DFT results

| Compound | Symmetry | System | Functional | Remark | Electron affinity [eV] | measured |
|---|---|---|---|---|---|---|
| ZrO2 | P42/nmc | (100) surface, 9.0 Å film | r²SCAN | - | 1.9 | ZrO2 (phase not stated): electron affinity = 2.07 eV |
| (112̄0)-oriented Cd₅SSe₂Te₂ surface | No. 160 | film thickness 8.9 Å | GGA-PBE | - | 4.2 | - |
| tetragonal SiS2 | I-42d | (110) surface, 9.5 Å film | GGA-PBE | - | 4.3 | - |
| rhombohedral Bi2Se3 | R-3m | sheet, 2 layers | PBE+D3 | - | 5.2 | - |
| (112̄0)-oriented InGaSbAs surface | No. 160 | film thickness 4.4 Å | PBE+D3(BJ) | - | 3.7 | - |
| Ga2SeS | P3m1 | sheet, 1 layer | PBE+D3 | doubtful | 4.0 | - |
| ZnAs | Pbca | (001) surface, 3.8 Å film | HSE06@PBE | - | 3.5 | - |
| InSbTe₂Se | - | 2D sheet | HSE | doubtful | 4.1 | - |
| α-SnS | No. 62 | 2D sheet, 1 ML | r²SCAN | - | 3.0 | SnS (Pnma): electron affinity = 3.65 eV (single crystal, 300 K, XPS and IPES) |
| (112̄0)-oriented ordered Cd₀.₅Zn₀.₅S surface | No. 156 | film thickness 9.8 Å | GGA-PBEsol | - | 4.1 | - |
| (112̄0)-oriented CdHg₂S₃ surface | No. 156 | film thickness 6.2 Å | GGA-PBEsol | - | 4.5 | - |
| (100)-oriented tetragonal HfO₂ surface | - | film thickness 9.0 Å | optB88-vdW | - | 2.1 | HfO2 (phase not stated): electron affinity = 2.5 eV |
| SnSSe | Cm | sheet, 2 layers | r2SCAN+D3(BJ) | doubtful | 5.3 | - |
| rock-salt SrTe | Fm-3m | (110) surface, 11.9 Å film | LAK | - | 2.5 | SrTe (Fm-3m): electron affinity = 2.4 eV (temperature dependence of conductivity and thermionic emission) |
| SnSi2CGe2 | Cm | (010) surface, 3.7 Å film | LDA | - | 4.2 | - |
| (112̄0)-oriented wurtzite GaAs surface | - | film thickness 8.0 Å | PBE+D4 | - | 3.8 | GaAs (cubic, F-43m): electron affinity = 4.07 eV |